Computed values

Compound  Symmetry  Case  observed  Functional  Calculated band gap [eV]
BeZnGe2Sb3P  P1  on the lattice of BeZnSi2Sb3P  -  optB86b-vdW  0.18
Li2H6PtO6  P-3  -  -  B1WC  4.37
TiHfGaAl  Pmmm  on the lattice of TiNbGaAl  -  DFT (r2SCAN)  0.00
BaCaPdGa  R3m  -  -  DFT (PBEsol)  0.00
ZrOSe  P4/nmm  on the lattice of ZrOS  -  hybrid DFT (HSE06)  0.93
Cu2InBS4  I-4  -  -  CAM-B3LYP  5.27
kesterite-type CZTSe  -  +2% biaxial strain in the (001) plane  unstrained Cu2ZnSnSe4 (tetragonal, I-4): band gap = 1.0 eV  hybrid DFT (HSE06)  0.68
La3Au3Bi2SbH3  R3  -  -  revTPSS  0.20
CsNCO  R3m  -  -  WC  4.41
PbSbO2I  Cmcm  -  PbSbO2I (alloy, I4/mmm): band gap = 2.48 eV (UV/Vis diffuse reflectance)  GW (G0W0 from HSE06)  2.87
FrNa2AsS4  I-42m  +0.75% biaxial strain in the (100) plane  -  hybrid DFT (HSE06)  3.28
In5Al2P4As3  R3m  +0.8% biaxial strain in the (0001) plane  -  DFT (r2SCAN)  0.95
La2AgAuIn2Ga4  C2  -  -  OFR2  0.00
Cs2RbAlF6  Fm-3m  -  -  evGW0@r2SCAN  11.01
Ag3InGa2O6  C2/m  -  -  hybrid DFT (HSE06)  1.85
SrRu2Si2  I4/mmm  -  -  AM05  0.00
MgCdZn2S4  I-42m  -1.5% uniaxial strain along [110]  -  DFT (r2SCAN)  2.57
hafnium triselenide (HfSe3)  P21/m  -0.75% uniaxial strain along [010]  unstrained HfSe3 (ZrSe3 type, P21/m): optical gap = 1.02 eV (diffuse reflectance spectroscopy)  HISS  1.22
Ba4AgAs  P2/m  -  -  HSE06+D3(BJ)  0.00
ordered MgSe0.75Te0.25  Cm  +0.5% uniaxial strain along [010]  -  hybrid DFT (HSE06)  2.95
B3AlAsSb3  R3m  -  -  hybrid DFT (HSE06)  0.00
thortveitite-type lutetium pyrosilicate  -  -1.5% biaxial strain in the (100) plane  unstrained Lu2Si2O7 (C2/m): optical gap = 7.15 eV (10 K, exciton peak in synchrotron VUV luminescence excitation)  hybrid DFT (HSE06)  6.50
silver aluminate (AgAlO2)  I-42d  -  AgAlO2 (Pna21): band gap = 2.95 eV (powder)  B3PW91  2.62
Al4P3Sb  Amm2  -3.6% uniaxial strain along [100]  -  B3PW91  0.94